Computed values

orthorhombic CH₄AgClN₂S (Pbca) was studied in r2SCAN+rVV10, where its average Bader charge of Ag equals 0.48 e, its average Bader charge of C equals 1.10 e, its average Bader charge of N equals -1.30 e, its average Bader charge of H equals 0.48 e, its average Bader charge of S equals -0.18 e and its average Bader charge of Cl equals -0.72 e.
Within r2SCAN meta-GGA, HfTiSi2As2 (P4mm) is found to have an electronic DOS at the Fermi energy of 0.31 per eV per atom.
Within HSE06 hybrid DFT, rhombohedral C₂₁H₃₀CuF₆Sb (R3) is found to have a calculated E_gap of 4.75 eV.
When Ce2Rh3Si5 (Ibam) is measured, the Debye temperature is 375 K (orthorhombic U2Co3Si5-type, calorimetric, low-temperature heat capacity). Within r2SCAN meta-GGA, Ce2Rh3Si5 (Ibam) (remark: metallic, and in good metals electrons carry most of the heat) is found to have a bulk modulus divided by modulus of rigidity of 1.96, a vl of 5.71 km s⁻¹, a sound velocity vT (shear mode) of 3.14 km s⁻¹, a Debye velocity of 3.50 km s⁻¹, a Debye temp. of 406 K and a κ_min of 1.0 W m-1 K-1.
Ti3Mo2Rh (P4/mmm) was studied in r2SCAN meta-GGA, where its stiffness coefficient c11 equals 255 GPa, its stiffness coefficient c12 equals 179 GPa, its stiffness coefficient c13 equals 136 GPa, its stiffness coefficient c33 equals 304 GPa, its stiffness coefficient c44 equals 34.0 GPa and its stiffness coefficient c66 equals 34.1 GPa.
orthorhombic Ca₂Pt₅Si₃ (Ibam) was studied in r2SCAN meta-GGA, where its interband part of Im ε(ω) at a photon energy of 0.5 eV equals 94, its interband part of Im ε(ω) at a photon energy of 0.75 eV equals 57, its interband part of Im ε(ω) at a photon energy of 1 eV equals 34, its interband part of Im ε(ω) at a photon energy of 1.25 eV equals 30, its interband part of Im ε(ω) at a photon energy of 1.5 eV equals 21 and its interband part of Im ε(ω) at a photon energy of 2 eV equals 16.
Within r2SCAN meta-GGA, rhombohedral Sr₄InGa₂ (R3̄m) is found to have an average Bader charge of Sr of 1.23 e, an average Bader charge of In of -1.11 e and an average Bader charge of Ga of -1.90 e.
hexagonal AmReH₉ (P6₃/mmc) was studied in r2SCAN shifted to the HSE06 gap, where its real part of the refractive index at 589 nm with the electric field perpendicular to c equals 2.42 and its refractive index nc at 589 nm equals 1.70.